PET-MAD-S 1.6 (machine-learned potential) gives InAu2Sb3 (space group P3m1) (at 1.5 GPa) a cell volume per atom of 30.0 Å^3/atom.

HSE06@PBE predicts that Ga2SrSe4 (space group Cccm, No. 66) (ε_biax = +2.4% in the (010) plane, all other strains zero) has a computed energy gap of 2.73 eV.

Experiment gives unstrained SiO2 (P42/mnm) a highest zone-centre phonon of 966.2 cm⁻¹ (Raman). non-SCC DFTB (tight binding) gives SiO2 (space group Fd-3m) (+0.5% biaxial strain in the (111) plane) (remark: without LO-TO splitting) a highest optical phonon frequency at Γ of 1267 cm-1.

PET-OMAD-S (machine-learned potential) predicts that a nanosheet of MoSSe has a lowest optical-branch frequency at the BZ center (negative for an imaginary mode) of 172.2 cm-1.

Measurements on SnCuNi2 (Fm-3m) at ambient pressure find a volume of 13.05 Å³/atom (diffraction). r2SCAN meta-GGA gives SnCuNi2 (space group Amm2, No. 38) (P = 4.5 GPa) a cell volume per atom of 12.6 Å^3/atom.

PET-OMat-S (machine-learned potential) predicts that Ru6LaLuGe4 (space group P6/mmm, No. 191) (P = 3 GPa) has a cell volume per atom of 17.0 Å^3/atom.

DFT (PBE) gives Cu7InO4 (space group P2/m, No. 10) (uniaxial strain ∥ [001]: +1.5%) a cell volume per atom of 14.7 Å^3/atom.

DFT (PBE) gives ZrSiC2 (space group P6_3mc, No. 186) an electron effective mass of 0.23 m0.

PBE+D3(BJ) gives Hg2PI (space group R3m, No. 160) (uniaxial strain ∥ [11-20]: -2.4%) (remark: doubtful) a density of states within about 0.2 eV of the Fermi energy of 0.048 states/eV per atom.

SevenNet-0 (machine-learned potential) predicts that PtIrSi2 (space group Pmn2_1, No. 31) has a formation energy per atom of -0.72 eV/atom.

PBE+U predicts that Co3SiO5 (space group Pmn2_1, No. 31) has a length of lattice vector a of 6.702 Å, a lattice parameter b of 4.509 Å and a c-axis lattice parameter of 6.540 Å.

WC predicts that ordered GaP0.5As0.5 (space group P3m1, No. 156) has a θD from the mean sound velocity of 373.1 K.

DFT (PBEsol) predicts that a nanosheet of ordered W0.5Mo0.5O3 (uniaxial strain εyy = +2%, y in-plane and ⊥ shortest lattice vector) has a harmonic average of the effective mass of holes over crystal directions of 1.265 m0.

Measurements on SnSb (Fm-3m) at ambient pressure find a volume of 28.79 Å³/atom (diffraction). DFT (PBEsol) gives SnSb (space group P6/mmm, No. 191) (P = 6 GPa) a cell volume per atom of 25.1 Å^3/atom.

As measured, unstrained Cu3AsS4 (Pmn21) has a smallest direct gap of 1.44 eV (optical and photocurrent spectra). HSE06 hybrid DFT gives orthorhombic Cu3AsS4 ((001) plane strained biaxially by +1%) a computed minimum vertical band gap of 0.622 eV.

DFT (PBEsol) predicts that AlGa2P2As (space group P3m1, No. 156) has a harmonic average of the effective mass of holes over crystal directions of 0.202 m0.